Computed values

formula  space group  theory  remark  maximum zone-center phonon frequency (no LO-TO splitting) [1/cm]  experiment
GdYN2  P4/mmm  SevenNet-0 (machine-learned potential)  without LO-TO splitting  355  -
lead tin selenide (PbSn4Se5)  No. 139  LDA  without LO-TO splitting  145  -
Hf3S5Se  No. 146  PBE+D3(BJ)  without LO-TO splitting  324  -
AgCuClBr  P3m1  PBEsol  without LO-TO splitting  242  -
magnesium germanium nitride  No. 156  PBEsol+D3  without LO-TO splitting  814  -
Hf3CN2  No. 164  PET-OMat-S (machine-learned potential)  without LO-TO splitting  606  -
HfWC  P3m1  PET-OMat-S (machine-learned potential)  without LO-TO splitting  636  -
Cd5S3SeTe  R3m  Stillinger-Weber (force field)  without LO-TO splitting  367  -
Ta2WMo2  Cm  PET-OMat-S (machine-learned potential)  without LO-TO splitting  223  -
PtPdGeSi  P21/m  SevenNet-0 (machine-learned potential)  without LO-TO splitting  314  -
ZrSnSe4  P2/m  PBE+D3(BJ)  without LO-TO splitting  244  -
Si3Ge2Sn  No. 156  PBEsol  without LO-TO splitting  464  -
ordered Sn0.5Si0.5C  No. 160  PBE  without LO-TO splitting  790  -
CrSnO4  Cmmm  PBEsol  without LO-TO splitting  757  -
tungsten chromium silicide (WCrSi4)  No. 12  PBEsol  without LO-TO splitting  471  -
ScGaO3  C2/m  MACE-MPA-0+D3(BJ) (machine-learned potential)  without LO-TO splitting  700  -
WMo2Si6  C222  PET-OMAD-S+D3(BJ) (machine-learned potential)  without LO-TO splitting  430  -
InGaNSb  No. 156  PBEsol  without LO-TO splitting  534  -
TiMoN  I-4m2  MACE-MPA-0 (machine-learned potential)  without LO-TO splitting  592  -
indium gallium aluminum arsenide (InGaAlAs3)  No. 156  revPBE  without LO-TO splitting  343  -
MgZnSe2  R3m  PBE  without LO-TO splitting  283  -
Al4C2Si  No. 166  PET-OMAD-S (machine-learned potential)  without LO-TO splitting  833  -
IrCoSi2  P21  MACE-MPA-0+D3(BJ) (machine-learned potential)  without LO-TO splitting  439  -
Ga2Al2N3P  No. 156  PBE  without LO-TO splitting  690  -
yttrium orthoniobate  No. 13  PBEsol  without LO-TO splitting  795  YNbO4 (M fergusonite (monoclinic), C2/c): highest zone-centre phonon 832 cm⁻¹ (Raman-active modes only, Raman spectroscopy)
PbSnSTe  R3m  SevenNet-l3i5 (machine-learned potential)  without LO-TO splitting  163  -
intermetallic Co3Pd  No. 47  MEAM (force field)  without LO-TO splitting  321  -
ordered InP0.5Sb0.5  No. 160  PW91  without LO-TO splitting  284  -
yttrium orthotantalate  No. 119  SevenNet-l3i5 (machine-learned potential)  without LO-TO splitting  684  YTaO4 (M fergusonite (monoclinic)): highest zone-centre phonon 825 cm⁻¹ (Raman-active modes only, Raman spectroscopy)
calcium hafnium silicide (CaHfSi2)  No. 38  MACE-MPA-0 (machine-learned potential)  without LO-TO splitting  348  -
BiSbTe3  No. 8  SevenNet-0+D3(BJ) (machine-learned potential)  without LO-TO splitting  157  BiSbTe3 (alloy, R-3m): highest zone-centre phonon 155.5 cm⁻¹ (Raman)
scandium orthoaluminate  No. 148  PBE  without LO-TO splitting  676  -